DFT results

When NbMoRuPt in Ama2 is calculated with r2SCAN+SOC, the mean atomic volume is 15.6 A^3/atom. When LaAgOSe in P4/nmm is calculated with PBEsol, the bulk modulus is 78 GPa. We ran r²SCAN on SrIn₂P₂ in R3̄m and found that its hole effective mass (harmonic mean over directions) is 0.144 m_0. When alpha-quartz SiO2 in P3221 is calculated with evGW0@PBEsol, the theoretical bandgap energy is 9.19 eV. Experiment gives it an optical gap of 9.65 eV (low-loss EELS onset). We ran vdW-DF2 on HfTiCN in R3m (on the lattice of VTiCN) and found that its in-plane ρ0 × λ (⊥ c) is 8.874 10⁻¹⁶ Ω m² and its ρλ product along [001] is 8.177 10⁻¹⁶ Ω m². When Mg₂Sc₂Ni in I4/mmm (-2% biaxial strain in the (001) plane) is calculated with PBEsol (remark: without LO-TO splitting), the highest phonon wavenumber at q = 0 (without LO–TO splitting) is 269 cm^-1. We ran PBEsol on Cu₃In₂GaO₆ in C2/m and found that its Hill shear modulus is 44.69 GPa, its VRH-averaged elastic modulus E is 121.5 GPa, its νH is 0.360, its polycrystalline longitudinal sound velocity is 5.647 km s⁻¹ and its polycrystalline shear wave velocity is 2.642 km s⁻¹. When CuPt in Pmma is calculated with r²SCAN, the DOS near EF (about ±0.4 eV) is 0.935 states/eV per atom and the maximum zone-centre vibrational frequency of the computational cell is 229.0 cm^-1. When 3R-WS2 in R3m (+2.4% uniaxial strain along [1-100]) is calculated with PET-OMAD-S+D3(BJ) (machine-learned potential), the mean atomic volume is 16.7 A^3/atom. When unstrained WS2 (R3m) is measured, the volume is 17.74 Å³/atom (diffraction). We ran PBEsol on Mn₂CoGe in F4̄3m (-2% biaxial strain in the (001) plane) and found that its mean atomic volume is 11.1 A^3/atom. When titanium dibromide in R3m is calculated with LC-ωPBE, the theoretical bandgap energy is 4.02 eV. We ran MACE-MPA-0 (machine-learned potential) on HgMg3O4 in P-4m2 (remark: without LO-TO splitting) and found that its highest phonon wavenumber at q = 0 (without LO–TO splitting) is 571 cm^-1. When FrCdCl₃ in Pm3̄m (+1.5% shear strain between [110] and [001]) is calculated with PBEsol, the theoretical smallest direct gap is 2.074 eV. When Zr₃TiSe₂Te₆ in P2/m is calculated with HSE06+D3(BJ), the mean atomic volume is 26.1 A^3/atom. When Mg₃HgZn₄S₈ in P3m1 is calculated with PBEsol (remark: without LO-TO splitting), the highest phonon wavenumber at q = 0 (without LO–TO splitting) is 402 cm^-1. When ZrTiPbN₂ in Cmcm (on the lattice of ZrTiPbO2) is calculated with LDA, the DOS near EF (about ±0.2 eV) is 0.401 states/eV per atom.